{"compound": "ordered Ge1.5Si1.5N4", "space_group": "No. 174", "method": "GGA-PBE", "lowest optical phonon frequency at Γ (imaginary shown as negative) [1/cm]": 137.0, "direction-averaged optical dielectric constant": 4.727, "polarization-averaged long-wavelength refractive index": 2.174, "linear birefringence (e-ray index minus o-ray index)": 0.018}
{"compound": "ordered ZrS1.5Se0.5", "system": "2D form", "method": "r²SCAN", "direction-averaged hole mass mh (harmonic mean) [m₀]": 0.253}
{"compound": "As2 Bi3 Ga1 In4", "space_group": "No. 119", "method": "GGA-PBEsol", "E_form [eV atom⁻¹]": 0.0}
{"compound": "Hf1 Mo3 N4", "space_group": "No. 12", "system": "+3.6% strain along [100], no Poisson relaxation", "method": "GGA-PBEsol", "calculated energy gap [eV]": 0.0}
{"compound": "SnSSe", "system": "sheet, on the lattice of WSSe", "method": "GGA-PBE", "density of electronic states g(E) within roughly 0.2 eV on either side of the Fermi level [states/eV per atom]": 0.668}
{"compound": "ordered In0.5Ga0.5N", "space_group": "No. 115", "system": "+1% equibiaxial strain in (001)", "measured": "In0.5Ga0.5N (alloy, wurtzite, P63mc): band gap = 1.75 eV (film, 295 K, optical absorption)", "method": "HSE06@PBE", "calculated smallest direct gap [eV]": 1.330}
{"compound": "Ca2 Fe1 O6 Sb1", "space_group": "No. 11", "system": "+4.5% equibiaxial strain in (100)", "method": "GGA-PBE", "remark": "not the ground state", "average volume per atom [Å^3/atom]": 13}
{"compound": "Al1 Cu1 Na1 S3", "space_group": "No. 44", "method": "PBE+D4", "average volume per atom [Å^3/atom]": 18}